Simulation summary

Formula	Symmetry	Method	Volume [Å³ per atom]	expt.
Cs4Ta3BiO12	Im-3m	r2SCAN	14	-
orthorhombic LaTeO	Cmce, No. 64	r2SCAN	24	-
orthorhombic InAu$_{3}$Pd	Cmcm, No. 63	PBEsol	17	-
cubic CuV$_{4}$Te$_{8}$	F$\bar{4}$3m, No. 216	r2SCAN	25	-
monoclinic Zn$_{2}$Ag$_{6}$Au	C2/m, No. 12	PET-OMat-S (machine-learned potential)	17	-
VNbO4	Cmm2	r2SCAN	11	-
tetragonal Ni$_{2}$Co$_{2}$Fe	I4mm, No. 107	r2SCAN	11	-
triclinic AlPtW$_{3}$Mo$_{2}$Ti	P1, No. 1	EAM (force field)	17	-
hexagonal ordered Zr$_{0.5}$Ti$_{0.5}$Pd$_{3}$	P6$_{3}$/mmc, No. 194	PBEsol	15	-
monoclinic zirconium disilicide	P2$_{1}$/m, No. 11	PBEsol	16	ZrSi2 (Cmcm): volume 16.71 Å³/atom (diffraction)
monoclinic Ba$_{6}$S$_{5}$	C2/m, No. 12	SOGGA11	36	-
orthorhombic CuRhZrSi$_{2}$	F222, No. 22	PBEsol	14	-
tetragonal ordered TiRhAs$_{0.5}$P$_{0.5}$	P$\bar{4}$m2, No. 115	vdW-DF3-opt2	16	-
orthorhombic InSc$_{2}$Mg	Pmmm, No. 47	r2SCAN	23	-
Ni2Pt2Al5Si3	Fmm2	PBEsol	15	-
tetragonal Zn$_{4}$Ni$_{2}$Y	I4/mmm, No. 139	PET-OMat-S (machine-learned potential)	15	-
monoclinic Zn$_{3}$Sb$_{2}$O$_{6}$	P2$_{1}$/c, No. 14	SevenNet-0+D3(BJ) (machine-learned potential)	16	-
rhombohedral ordered Sc$_{0.2}$In$_{0.6}$Ga$_{0.2}$N	R3m, No. 160	PET-OMat-S (machine-learned potential)	15	-
orthorhombic ordered BaRuAs$_{0.5}$P$_{0.5}$	Imma, No. 74	HSE06	28	-
monoclinic ordered Mg$_{1.5}$Zn$_{0.5}$AgF$_{5}$	Cm, No. 8	PBEsol	13	-
orthorhombic PdHfGe	Cmc2$_{1}$, No. 36	PET-OMAD-S (machine-learned potential)	17	-
Pb2SnSTe2	P3m1	PET-OMat-S (machine-learned potential)	32	-
Sc2CF2	P-3m1	rVV10	13	-
monoclinic VBa$_{2}$S$_{4}$	P2$_{1}$/m, No. 11	PBEsol	26	-
triclinic ordered Zr$_{0.5}$Ti$_{1.5}$Ta$_{3}$Si$_{4}$	P1, No. 1	HSE06	16	-
Cd2TeSe	P3m1	Stillinger-Weber (force field)	31	-
Zn2HgS3	P1	LDA	19	-
triclinic MoZr$_{5}$	P$\bar{1}$, No. 2	PET-OMat-S (machine-learned potential)	22	-
Heusler GaCu$_{2}$Sc	Fm$\bar{3}$m, No. 225	r2SCAN	14	volume 14.59 Å³/atom (diffraction)
hcp calcium metal	-	r2SCAN	43	Ca (Fm-3m): volume 43.93 Å³/atom (298 K, diffraction)
tetragonal NiTiHf$_{2}$	P4/mmm, No. 123	PET-OMat-S (machine-learned potential)	18	-
Ti3Ru2Cu	P4/mmm	PBEsol	14	-